{"compound": "cattierite (cobalt disulfide)", "measured": "volume = 14.16 Å³/atom (295 K, diffraction)", "method": "r2SCAN", "atomic volume [Å^3/atom]": 14}
{"compound": "brown phase BaNd2CuO5", "method": "B3LYP", "remark": "of the electrons alone, at long wavelengths", "refractive index n": 2.11, "birefringence magnitude": 0.0474}
{"compound": "Ba9SrTi10O30", "space_group": "P4, #75", "method": "r2SCAN0", "remark": "of the electrons alone, at long wavelengths", "refractive index n": 2.18, "birefringence magnitude": 0.0890}
{"compound": "iron orthogermanate (Fe2GeO4)", "space_group": "Fd-3m, #227", "measured": "ordered moment = 4.05 μB (for Fe, the largest amplitude of a modulated moment, at 1.8 K, by neutron diffraction, on a powder)", "method": "HSE06+D3", "remark": "D3 may have made this false", "spin moment of iron [μ_B]": 3.48}
{"compound": "Dy-211 (BaDy2CuO5)", "method": "RPBE", "remark": "of the electrons alone, at long wavelengths", "refractive index n": 2.49, "birefringence magnitude": 0.476}
{"compound": "demicheleite-(I) (bismuth sulfoiodide)", "measured": "formation enthalpy = -120 kJ/mol, or -0.42 eV per atom (at 298 K, by electromotive force measurements)", "method": "MS2", "formation enthalpy [eV per atom]": -0.4}
{"compound": "LaPdBi", "space_group": "F-43m, #216", "method": "revTPSS", "bulk modulus B [GPa]": 78}
{"compound": "beryllium silicate (Be2SiO4)", "space_group": "R-3, #148", "method": "r2SCAN", "electronic dielectric constant": 2.74}
{"compound": "tetragonal magnesium fluoride", "measured": "band gap = 12.4 eV (reflectance)", "method": "vdW-DF3-opt2", "computed Eg^dir [eV]": 6.93}
{"compound": "K3YF6", "space_group": "P21/c", "method": "LDA", "remark": "the highest of several in any direction", "zone-center LO phonon frequency [cm⁻¹]": 488}
{"compound": "MnGa4", "space_group": "Im-3m, #229", "measured": "ordered moment = 0.8 μB (for Mn, at 1.5 K, by neutron powder diffraction, on a polycrystal)", "method": "LDA", "spin moment of manganese [μ_B]": 0.79}
{"compound": "KAg2SbS4", "space_group": "I-42m, #121", "measured": "volume = 25.01 Å³/atom (diffraction)", "method": "AM05", "atomic volume [Å^3/atom]": 25}
{"compound": "LiF", "space_group": "Fm-3m", "measured": "electronic permittivity = 1.96", "method": "BLYP", "electronic dielectric constant": 2.02}
{"compound": "Zr2Ag", "space_group": "I4/mmm, #139", "measured": "volume = 21.08 Å³/atom (diffraction)", "method": "HSE06", "atomic volume [Å^3/atom]": 21}
{"compound": "sodium aluminum fluoride (Na3AlF6)", "space_group": "P2_1/c, #14", "method": "r2SCAN+rVV10", "cohesive energy (Ec) [eV per atom]": 4.68}
{"compound": "calcium magnesium silicide (CaMgSi)", "space_group": "Pnma, #62", "method": "LAK", "longitudinal acoustic velocity (vL) [km s⁻¹]": 7.29, "transverse sound velocity vt [km s⁻¹]": 4.57, "θD [K]": 529}